Calculated properties

formula, space group, case, theory, remark, result, experimental value
Sr₁₆Ca₇TiGeW₇O₄₈, P1, -, r2SCANh, -, volume per atom 13.7 A^3/atom, -
Ni8P, Cmmm, "(010) surface, another cut", DFT (LDA), -, E_surf 2.41 J/m2, -
TiRh3Ga2, Cmme, (001) surface, RPBE, -, RPBE E_ad(CO) -0.70 eV, -
Cu₃Ta₇O₁₉, P6₃/m, (10-11) surface, DFT (r2SCAN), may be polar, E_surf 1.42 J/m2, -
ordered Cu₃Te₁.₅S₀.₅, R3c, -, r2SCANh, -, net magnetic moment μ 0.00 Bohr magnetons per atom, -
ScZrC, F-43m, (100) surface, DFT (r2SCAN), -, work function Φ 3.08 eV, -
brannerite-type copper(II) metavanadate, C2/m, -, r2SCAN+U+rVV10, -, net magnetic moment μ 0.00 Bohr magnetons per atom, -
Sc2CSe, P63/mmc, (10-10) surface, RPBE, "on (10−10), N next to Sc, H to C and Sc", DFT-RPBE NH₃ dissociation barrier starting from the gas-phase molecule 0.01 eV; DFT-RPBE NH₃ dissociation barrier relative to the adsorbed molecule 0.75 eV; RPBE energy of the NH₃ dissociation transition state relative to the gas-phase molecule and clean surface 0.01 eV, -
Mg2Cd3TeS4, I-4m2, -, r2SCAN+rVV10, -, modulus of elasticity in shear 16 GPa; E 44 GPa, -
Mg₂Hf₃Zr₂O₁₂, P-1, -, DFT (r2SCAN), -, modulus of elasticity in shear 80 GPa; E 209 GPa, -
KTiW₆Si₁₄N₂₈, P-6, -, r2SCAN+rVV10, -, weighted surface energy of the Wulff shape 0.54 J/m2; surface area fraction of the dominant form on the equilibrium crystal shape 88 %; flatness of the equilibrium crystal shape 12.60; elongation of the equilibrium crystal habit 1; sphericity Ψ of the equilibrium particle shape 0.39, -
ordered In₁.₅Al₀.₅S₃, R3, -, DFT (r2SCAN), -, formation energy from the elements -0.85 eV atom⁻¹, -
Ba₃ScRuAsO₄, P4/nmm, -, r2SCAN+rVV10, -, formation energy from the elements -2.66 eV atom⁻¹, -
Sc₂HfTiOs₄, I4/mmm, -, DFT (r2SCAN), -, modulus of elasticity in shear 104 GPa; E 268 GPa, -
ScAlO3 perovskite, Pnma, -, DD-r2SCANH, -, calculated bandgap 7.66 eV, -
tin(II) selenide (SnSe), Pnma, -, HSE06+D3, -, formation energy from the elements -0.51 eV atom⁻¹, formation enthalpy -94.1 kJ/mol (298 K)
TlTa₆Se₈, P-6, -, DFT (r2SCAN), -, volume per atom 20.6 A^3/atom, -
AcVO₄, I4₁/amd, -, DFT (r2SCAN), -, volume per atom 16.3 A^3/atom, -
NaTiSi2O6, C2/c, (100) surface, DFT (r2SCAN), perhaps lowered by a distortion, E_surf 1.10 J/m2, -
AlV₂O₄, P2₁/m, -, DFT (r2SCAN), -, volume per atom 10.2 A^3/atom, AlV2O4 (Fd-3m): volume 9.82 Å³/atom (diffraction)
Sr₄Bi₆Se₁₃, P2₁/m, -, r2SCAN+rVV10, -, bulk modulus B_0 48 GPa, -
TbNi₂P, Pnma, "(211) surface, NSP calculation", DFT (r2SCAN), -, E_surf 1.25 J/m2, -
Hf3TiO8, I-42m, -, hybrid DFT (HSE06), -, calculated minimum vertical gap between the valence and conduction bands 5.33 eV, -
Hf₂Ni₂InSb, I-42d, "(001) surface, NSP calculation", DFT (r2SCAN), -, E_surf 2.02 J/m2, -